DFT results

Ta2TiO6 [Cm, monoclinic] by DFT (LDA) => D(E) averaged from about 0.4 eV below to about 0.4 eV above E_F 0.319 states/eV per atom
Hf2Mn3Co [R-3m, rhombohedral] by PET-OMat-S (machine-learned potential) (remark: without LO-TO splitting) => top zone-centre optical mode 311 1/cm
MnNi2Al3 [P4/mmm, tetragonal] by DFT-HSE06 (remark: not the ground state; doubtful) => formation energy from the elements -0.5 eV per atom
CIn4Cl6O [R3m, rhombohedral] by r2SCAN+D3(BJ) => volume 30 Å³ per atom
CdInSbSe [R3m, rhombohedral] by SevenNet-l3i5 (machine-learned potential) => c44 11.87 GPa, Poisson's ratio (Voigt–Reuss–Hill average) 0.357, longitudinal wave speed c_L in a polycrystal 3.310 km/s, v_t (polycrystal) 1.560 km/s, Debye temperature derived from elastic moduli 162.0 K
C26H18N4Ni [Cmc2_1, orthorhombic], under 3 GPa by r2SCAN+rVV10 => volume 8 Å³ per atom [lab value: C26H18N4Ni (Cmc21) at ambient pressure: volume 9.38 Å³/atom (150 K, diffraction)]
TiV2Mn [Fm-3m] by r2SCAN+SOC => theoretical E_gap 0.0 eV
Sr2AsBr [R-3m, rhombohedral] by HISS => m_e* 0.28 m_e
Ca2MgCu2 [Immm, orthorhombic] by DFT-HSE06 => lowest ω_opt(Γ) (< 0 if imaginary) 98.44 1/cm
rocksalt strontium oxide [Fm-3m, cubic] by AM05 => formation energy from the elements -2.7 eV per atom [lab value: formation enthalpy -141.2 kcal/mol]
C6H10N2O4 [Ibam, orthorhombic], under 4 GPa by DD-r2SCANH => theoretical lowest direct bandgap 3.445 eV
WCo3 [Pm-3n] by PBEsol+DMFT => largest persistent d-electron local moment in the paramagnet 0.545 μ_B, max. instantaneous d moment 1.508 μ_B, m*/m_band 2.008